Calculated properties

crystal	space group	theory	result	measured
GdMnO3	Pnma	r2SCAN+rVV10	P-wave velocity 5.74 km/s; transverse sound velocity v_t 2.95 km/s; T_D 432 K	Debye temperature = 474 K (orthorhombic, 300 K)
CsCl-type TlBr	-	r2SCAN meta-GGA	P-wave velocity 2.28 km/s	longitudinal speed of sound = 2.133 km/s (CsCl type, single crystal, 293 K, Hill average of single-crystal constants, ultrasonic pulse)
YbB6	Pm-3m	optB86b-vdW	P-wave velocity 6.81 km/s; transverse sound velocity v_t 3.76 km/s; T_D 525 K	Debye temperature = 274 K
rock-salt TiN	Fm-3m	rev-vdW-DF2	P-wave velocity 10.1 km/s; transverse sound velocity v_t 6.00 km/s; T_D 932 K	longitudinal speed of sound = 9.4 km/s (Brillouin scattering), transverse speed of sound = 5.72 km/s (Brillouin scattering), Debye temperature = 636 K (B1, calorimetric, computed per mole of metal atoms, not per mole of all atoms, low-temperature specific heat)
Mo2BC	Cmcm	revPBE+D3	P-wave velocity 8.38 km/s; transverse sound velocity v_t 4.86 km/s; T_D 742 K	Debye temperature = 529 K (complex orthorhombic, calorimetric, nominal composition)
Magnéli phase V4O7	-	r2SCAN+D4	P-wave velocity 8.38 km/s; transverse sound velocity v_t 4.31 km/s; T_D 665 K	Debye temperature = 729 K
LaCoGe3	I4mm	optB86b-vdW	P-wave velocity 4.85 km/s; transverse sound velocity v_t 2.75 km/s; T_D 344 K	-
L12 Cu3Au	-	vdW-DF2	P-wave velocity 3.46 km/s; transverse sound velocity v_t 1.48 km/s; T_D 200 K	Debye temperature = 284 K
C16 Zr2Ni	-	revPBE+D3	P-wave velocity 4.66 km/s; transverse sound velocity v_t 1.87 km/s; T_D 239 K	longitudinal speed of sound = 4.3 km/s (tetragonal CuAl2-type, 300 K, ultrasonic sound velocity), transverse speed of sound = 1.801 km/s (tetragonal CuAl2-type, 300 K, ultrasonic sound velocity), Debye temperature = 228 K (polycrystal, 295 K, from elastic constants, from measured room-temperature speeds of sound)
chalcopyrite CuInTe2	-	GGA-PBEsol	P-wave velocity 3.60 km/s; transverse sound velocity v_t 1.85 km/s; T_D 198 K	longitudinal speed of sound = 3.52 km/s (at room temperature, by ultrasonic pulse-echo, on a polycrystal), transverse speed of sound = 1.853 km/s (polycrystal, 295 K, ultrasonic pulse-echo), Debye temperature = 195 K (chalcopyrite)
TmNi2B2C	I4/mmm	vdW-DF-cx	P-wave velocity 6.01 km/s; transverse sound velocity v_t 3.03 km/s; T_D 456 K	TmNi2B2C (phase not stated): Debye temperature = 320 K (1.5 to 400 K, calorimetric, specific heat)
matlockite-type BaClF	-	GGA-PBEsol	P-wave velocity 4.00 km/s; transverse sound velocity v_t 2.09 km/s; T_D 246 K	-